Computed values

r2SCAN gives orthorhombic InO$_{3}$Sb [Pnma] a hole mass (harmonic mean over directions) of 1.973 m_e and a median energy of the optical transitions of 6.619 eV.
r2SCAN-L predicts that Rh [Fm-3m] (+2% uniaxial strain along [110], other dimensions held) has a density of states within about 0.2 eV of the Fermi level of 1.451 states/eV per atom, a mean Fermi velocity of 5.588 10⁵ m/s, an energy relative to the unstrained cell of 7.946 meV/atom and a uniaxial stress, positive in tension of 8.757 GPa.
In the lab, Fe3Sn (P63/mmc) shows an ordered moment of 2.2 μB (for Fe, saturation magnetisation). PBEsol+SOC predicts that hexagonal Fe$_{3}$Sn intermetallic [P6$_{3}$/mmc] has a density of states within about 0.2 eV of the Fermi level of 0.640 states/eV per atom, a largest spin moment on one atom of 2.204 μB and a largest orbital moment on one atom, in size of 0.059 μB.
r2SCAN predicts that tetragonal Zr$_{4}$NiCu intermetallic [I422] has a density of 7.231 g/cm³, a mean distance to the nearest neighbour of 2.721 Å, a lattice constant a of 6.570 Å, a lattice constant c of 5.184 Å and a mean distance from the Ni site to its 10 nearest neighbours of 2.747 Å.